DFT results

## GaTa4Se9 in P3m1
r2SCAN+D4 results
atomic volume: 29.8 Å³/atom

## Sc2GaN in P63/mmc
r²SCAN results
atomic volume: 15.7 Å³/atom

## Rb5CuSb2 in R-3m
r2SCAN+rVV10 results
atomic volume: 39.0 Å³/atom

## barite-type strontium tetrafluoroberyllate
r²SCAN results
atomic volume: 12.1 Å³/atom

## defect spinel Zn2Ti3O8
HSE results
atomic volume: 11.3 Å³/atom

## BaTa8Se5 in Cmmm
r²SCAN results
atomic volume: 21.4 Å³/atom

## KSc3O5 in C2/m
r2SCAN+rVV10 results
atomic volume: 13.5 Å³/atom

## Cs4IrSi22 in P42/mmc
r²SCAN results
atomic volume: 21.4 Å³/atom

## Y7ThB16 in P6/mmm
DFT-LDA results
atomic volume: 11.7 Å³/atom

## CrMn5RhIr5Pd in P4/mmm
r²SCAN results
atomic volume: 13.8 Å³/atom

## Mg14SnSe16 in I4/mmm
r2SCAN+rVV10 results
atomic volume: 21.1 Å³/atom

## Ac4Cu3WO12 in R-3c
r2SCAN+U results
atomic volume: 13.2 Å³/atom

## dialuminum tritelluride (Al2Te3) in P61
r2SCAN+rVV10 results
atomic volume: 32.0 Å³/atom

## Cu4ScSe4 in P-3m1
r²SCAN results
atomic volume: 19.1 Å³/atom

## PtMo2O8 in P2/c
HSE results
atomic volume: 13.2 Å³/atom

## YThN2 in R-3m
r²SCAN results
atomic volume: 16.0 Å³/atom

## AlSbO3(SeO3) in P3
r2SCAN+D4 results
atomic volume: 11.4 Å³/atom

## Zn2VO4 in Imma
r²SCAN results
atomic volume: 10.5 Å³/atom

## dirubidium tetrathiomolybdate (Rb2MoS4) in Pnma
r2SCAN+rVV10 results
atomic volume: 29.5 Å³/atom
measured: volume 30.18 Å³/atom (293 K, diffraction)

## LiCa3FeO6 in R-3c
r²SCAN results
atomic volume: 11.2 Å³/atom

## Ta4Se9 in Amm2
r2SCAN+rVV10 results
atomic volume: 24.7 Å³/atom

## CaCo7Si3 in P4/nmm
r²SCAN results
atomic volume: 12.8 Å³/atom

## Rb3Rh2I9 in P63/m
vdW-DF-cx results
atomic volume: 37.5 Å³/atom

## β-bismuth orthoarsenate
r²SCAN results
atomic volume: 12.7 Å³/atom
measured: volume 12.58 Å³/atom (diffraction)